* chromium dinitride in P63/mmc: DFT (r2SCAN) elastic stiffness constant C33 1216 GPa, elastic stiffness constant C44 252.2 GPa, Hill-averaged Poisson ratio 0.218, longitudinal wave velocity of the polycrystalline aggregate 10.95 km/s, polycrystalline transverse sound velocity 6.579 km/s, elastic-constant Debye temperature TD 1089 K
* V2Cr2Al5 in Immm: LDA+SOC total magnetic moment per atom 0.16 μB/atom
* 1T-NbS2 in P-3m1, -1.2% uniaxial strain along [1-100]: r²SCAN+D3(BJ) unit-cell edge length a 3.338 Å, lattice parameter c 5.876 Å, calculated density 4.566 g/cm³, average nearest-neighbor distance 2.465 Å, shortest S–neighbor distance in the first coordination shell 2.465 Å, maximum first-shell bond length around sulfur 2.470 Å [expt.: NbS2 (P-3m1): a = 3.42, c = 5.938 Å (film, 293 K, synchrotron powder XRD); unstrained NbS2 (rhombohedral, R3m): density = 4.4 g/cm³ (298 K)]
* Hf4Mn in Ibam, ε_biax = +1% in the (001) plane, all other strains zero: DFT-PBEsol spin polarisation of the electronic states near the Fermi level -6.80 %, E_strained − E_unstrained 3.063 meV/atom, average of the two in-plane principal stresses (tension taken as positive) 2.528 GPa
* LaCoPtSi2 in P4/nmm, no spin: DFT-PBEsol calculated band-gap energy 0.00 eV
* PbGe3S2Te2 in R-3m: WC calculated minimum direct energy gap 0.398 eV
* GaAl5P4As2 in Cm, -2% biaxial strain in the (001) plane: DFT (LDA) me* 0.37 m0
* Hf4C2AsSe in P-6m2: DFT-PBEsol E_form -1.15 eV atom⁻¹